DFT results

* CuGe2As3 (No. 44): DFT-PBEsol enthalpy of formation -0.01 eV/atom
* AuMgCsS2 (No. 67): DD-PBE0 theoretical band gap E_g 3.59 eV
* Mg2AuIn (Fm-3m): DFT-r2SCAN mean density of states in a window of roughly ±0.2 eV centred on E_F 0.303 states/eV per atom, Drude plasma energy ħω_p averaged over directions 8.599 eV, ρ_0λ averaged over transport directions 9.158 10⁻¹⁶ Ω m²
* Sr2SeI2 (P-3m1), on the lattice of Sr2TeI2: HSE06+D3 theoretical E_g^dir 4.124 eV
* CaOBr (No. 12): MACE-MPA-0+D3(BJ) (machine-learned potential) enthalpy of formation -2.32 eV/atom
* TiSnS2Se2 (Pm), at 6 GPa: DFT-r2SCAN mean density of states in a window of roughly ±0.2 eV centred on E_F 0.195 states/eV per atom
* WHfK2O6 (No. 225): MS-B86bl (remark: doubtful) m_h* (harmonic average over directions) 1.593 m_0
* ZnCaO2 (No. 62): DFT-PBEsol incompressibility 113 GPa
* VTiB4 (No. 71): PET-OMat-S (machine-learned potential) incompressibility 268 GPa
* ordered Ga0.8Al0.2P0.2As0.8 (No. 160), -2.25% biaxial strain in the (0001) plane, other dimensions held: DFT-HSE06 theoretical band gap E_g 1.80 eV
* perovskite potassium magnesium trifluoride (No. 221): DFT-r2SCAN V/N 12.6 Å³/atom; vs experiment: volume = 12.70 Å³/atom (diffraction)
* NiRh2ScB (No. 123): r2SCAN+rVV10 mean density of states in a window of roughly ±0.2 eV centred on E_F 0.056 states/eV per atom
* AlInCu2OSe3 (No. 1): GW (G0W0 from HSE06) theoretical E_g^dir 0.896 eV
* Sn7C (No. 25), +1.5% uniaxial strain along [001]: DFT-PBEsol (remark: without LO-TO splitting) ω_max(Γ) 485 cm⁻¹
* Co2CaGeP (No. 107): DFT-r2SCAN ρλ figure of merit for c-axis transport 13.26 10⁻¹⁶ Ω m²
* AuAg2Pt3Ca3Sr3 (No. 5): DFT-r2SCAN shortest Ag–X distance (X in the first shell) 2.791 Å, maximum first-shell Ag–neighbour separation r_max 3.323 Å